Formula & Symmetry & System & Method & Remark & Result & expt. \\
\hline
AlBAs$_{2}$ & R3m & - & HSE06@PBE & - & computed smallest direct gap 1.200 eV & - \\
NbW$_{3}$S$_{8}$ & P$\bar{6}$m2 & - & rev-vdW-DF2 & - & formation energy -1.02 eV per atom & - \\
Ta$_{2}$CrMoP$_{4}$ & P3m1 & - & PET-OMat-S (machine-learned potential) & - & elastic constant C44 172.9 GPa; Poisson's ratio (Hill average) 0.246; longitudinal speed of sound in a polycrystal 6.284 km/s; transverse speed of sound in a polycrystal 3.649 km/s; elastic Debye temperature 492.0 K & - \\
Zr$_{3}$Se$_{2}$Te$_{4}$ & P3m1 & - & PBE+D3(BJ) & - & volume 27.1 Å³ per atom & - \\
wurtzite GaN & P6$_{3}$mc & - & GFN1-xTB (tight binding) & - & elastic constant C44 42.48 GPa; Poisson's ratio (Hill average) 0.270; Vickers hardness (empirical estimate) 7.989 GPa; longitudinal speed of sound in a polycrystal 5.598 km/s; transverse speed of sound in a polycrystal 3.140 km/s; elastic Debye temperature 443.0 K & C44 105 GPa (298 K), Poisson's ratio 0.255 (isotropic average of measured elastic constants), Vickers hardness 12 GPa, longitudinal speed of sound 7.799 km/s (single crystal, average of measured single-crystal elastic constants), transverse speed of sound 4.44 km/s (from the single-crystal elastic constants), Debye temperature 600 K (wurtzite) \\
TaW$_{2}$ & Fmmm & uniaxial strain ε = +0.75% along [010] & PET-OMAD-S (machine-learned potential) & - & energy relative to the unstrained cell 0.617 meV/atom; uniaxial stress, positive in tension 1.697 GPa & - \\
Ge$_{4}$Si$_{3}$ & R3m & -3.6% biaxial strain parallel to (0001) & PBEsol & - & energy relative to the unstrained cell 36.81 meV/atom; mean in-plane stress, positive in tension -7.766 GPa & - \\
BaHg2As2 & I4/mmm & - & PET-OMat-S (machine-learned potential) & - & formation energy -0.40 eV per atom & - \\
SrBa$_{2}$F$_{6}$ & P$\bar{3}$m1 & strained +3.38% in shear between [0001] and [11$\bar{2}$0] & PBEsol & doubtful & hole mass (harmonic mean over directions) 5.169 m_e & - \\
Zn2SbBr & R3m & - & LDA & without LO-TO splitting & highest zone-center phonon 236 cm⁻¹ & - \\
PtFeNi$_{6}$ & Fm$\bar{3}$m & -1.5% biaxial strain parallel to (001) & PBEsol & - & density of states within about 0.2 eV of the Fermi level 1.135 states/eV per atom; spin polarisation near the Fermi level -67.39 %; largest spin moment on one atom 2.953 μB; energy relative to the unstrained cell 5.050 meV/atom; mean in-plane stress, positive in tension -4.887 GPa & - \\
GeF$_{4}$ & - & isolated sheet & LDA & - & electron affinity 6.25 eV & - \\
Sr$_{3}$Zr$_{2}$O$_{7}$ & I4/mmm & - & PBE & - & volume 15.2 Å³ per atom & - \\
CuO & P63mc & - & MS2 & - & density of states within about 0.2 eV of the Fermi level 1.050 states/eV per atom & - \\
SnZnO$_{2}$ & P4mm & at 6 gigapascals & r2SCAN+rVV10 & - & computed band gap 0.80 eV & - \\
Ag$_{5}$CuSn$_{2}$ & Pmm2 & -3% biaxial strain parallel to (001) & MACE-MPA-0 (machine-learned potential) & - & volume 18.3 Å³ per atom & - \\
W$_{2}$MnFe & P4/mmm & - & PET-OMat-S (machine-learned potential) & without LO-TO splitting & highest zone-center phonon 174 cm⁻¹ & - \\
Zr$_{2}$SiGeO$_{8}$ & Cm & - & PBEsol & - & volume 12.5 Å³ per atom & - \\
Ir$_{2}$B$_{3}$ & C2/m & uniaxial [001] strain of +1.5%, laterally clamped & PET-OMAD-S (machine-learned potential) & - & energy relative to the unstrained cell 2.789 meV/atom; uniaxial stress, positive in tension 5.914 GPa & - \\
Sc2AlGaSiO8 & Cm & +2% biaxial strain in the (010) plane, other dimensions held & PBEsol & - & computed smallest direct gap 3.633 eV & - \\
VWGe2Si2 & P4/mmm & +2% biaxial strain in the (001) plane & SevenNet-0 (machine-learned potential) & - & volume 14.5 Å³ per atom & - \\
HfSiS & P4/nmm & +1% biaxial strain parallel to (001) & PBEsol & - & lowest optical phonon at the zone centre (negative if imaginary) 97.82 cm⁻¹ & - \\
Al$_{4}$P$_{2}$AsSb & Cm & uniaxial strain ε = -1.5% along [010] & PBE0@PBE & - & computed band gap 1.90 eV & - \\
W$_{2}$MoO$_{9}$ & Cmmm & uniaxial strain ε = +1% along [100] & PBE & - & computed band gap 0.27 eV & - \\